First-principles data

When CuO [Pbcm] is calculated with r²SCAN+U+rVV10, the G is 55 GPa and the Young's modulus E is 143 GPa. Measurements on CuO (C2/c) find a shear modulus of 47 GPa (polycrystal, measured elastic data extrapolated to full density) and a Young's modulus of 125 GPa (polycrystal, measured elastic data extrapolated to full density). We ran PBEsol+DMFT at 600 K, paramagnetic on BaCrS₃ [P2₁2₁2₁] (double counting: following, bands: pbesol, kelvin: 600) and found that its paramagnetic DFT+DMFT gap is 0.3 eV, its largest screened local moment along one axis from paramagnetic DMFT is 2.06 μB and its largest DMFT instantaneous local moment m_inst along the spin quantisation axis is 2.55 μB.